DFT results

Q: What does r2SCAN+rVV10 give for Cu in Fm-3m?
A: The isotropic shear modulus is 60.5 GPa, the isotropic Young's modulus is 162 GPa, the isotropic Poisson's ratio is 0.342, the elastic constant C11 is 212 GPa, the elastic constant C12 is 152 GPa and the elastic constant C13 is 152 GPa.
As measured, it has a shear modulus of 44 GPa (approximate value), a Young's modulus of 129.8 GPa (fcc), a Poisson's ratio of 0.34 (polycrystal, 295 K), a C11 of 169 GPa (fcc) and a C12 of 122.1 GPa (fcc).

Q: What does BEEF-vdW give for cubic SiAs2?
A: The formation energy is 0.12 eV per atom.
In the lab, SiAs2 (Pbam) shows a formation enthalpy of -11.1 kJ/mol, or -0.03835 eV/atom (298 K, direct synthesis drop calorimetry).